Eu2VI6 (R-3, No. 148); PBE; density: 4.49 g/cm³; energy above competing phases: 26 meV/atom; cohesive energy: 3.14 eV/atom
Hf3Ni2PtSn3 (Imm2); r2SCAN; formation energy: -0.80 eV/atom
(Cl2O)(Cl2)2·H2O (P21, No. 4); r2SCAN+D4; computed least direct gap: 2.13 eV
HT-Li3InBr6; HSEsol; net magnetic moment: 0.00 μB/atom
IrBeSi (Pnma, No. 62); r2SCAN; net magnetic moment: 0.00 μB/atom
indium tribromide (InBr3) (P21/c, No. 14); r2SCAN+rVV10; volume: 33.5 Å³/atom; vs measured: InBr3 (C2/m): volume = 30.33 Å³/atom (diffraction)
GdPd2Si (Pnma, No. 62); PBE; shear modulus: 44.8 GPa; Young's modulus: 120 GPa
phosphoryl nitride (PON) (P1, No. 1); r2SCAN+rVV10; volume: 14.9 Å³/atom
Li3BaF5 (R3m); r2SCAN; volume: 11.4 Å³/atom
SrInC6Se2 (P3); HSE06; computed band gap: 0.00 eV
CsTlHfO3 (Cmcm); HSE06; net magnetic moment: 0.00 μB/atom
cubic perovskite SrNbO3 (Pm-3m, No. 221); r2SCAN; computed band gap: 0.00 eV
Cs2CoMnO4 (I-4, No. 82); r2SCAN+rVV10; computed least direct gap: 0.43 eV
D03 Ni3Sb; r2SCAN+rVV10; formation energy: -0.08 eV/atom; vs measured: Ni3Sb (δ, Pmmn): formation enthalpy = -75.3 kJ/mol, or -0.195 eV/atom
(S6)(NH3) (P1); HSE06; computed band gap: 2.71 eV
LiNiSi2O6 (C2/c, No. 15), element: Li; r2SCAN+U; mean binding energy of the Li: 5.24 eV per atom; mean voltage for removing all the Li: 5.24 V; swelling with the Li, against the emptied crystal: 5.2 %; energy above rivals with all the Li removed: 233 meV per atom; mean voltage of taking out all its Li: 5.24 V
GaGeO3(OH) (Pmc21, No. 26), nonmagnetic calculation; r2SCAN; volume: 9.2 Å³/atom
NaBiS2 (I41/amd); r2SCAN+rVV10; density: 5.36 g/cm³; energy above competing phases: 22 meV/atom; cohesive energy: 3.32 eV/atom
PdGeF6 (R-3, No. 148); HSE06; volume: 13.4 Å³/atom
CoIrBe2 (Fm-3m, No. 225); r2SCAN; formation energy: -0.42 eV/atom
osmium(V) chloride (OsCl5) (C2/m, No. 12); r2SCAN; largest atomic moment: 1.45 μB; magnetisation: 0.00 T; lead of parallel spins over the best other order: -30 meV per magnetic atom
Rb2FeCl6 (I4/mmm, No. 139); PBE; density: 2.82 g/cm³; cohesive energy: 2.96 eV/atom
Cs2LiVO4 (Cmc21); r2SCAN; electronic permittivity by r2SCAN: 2.95
Mn2CuH5 (Imm2, No. 44); r2SCAN; volume: 6.8 Å³/atom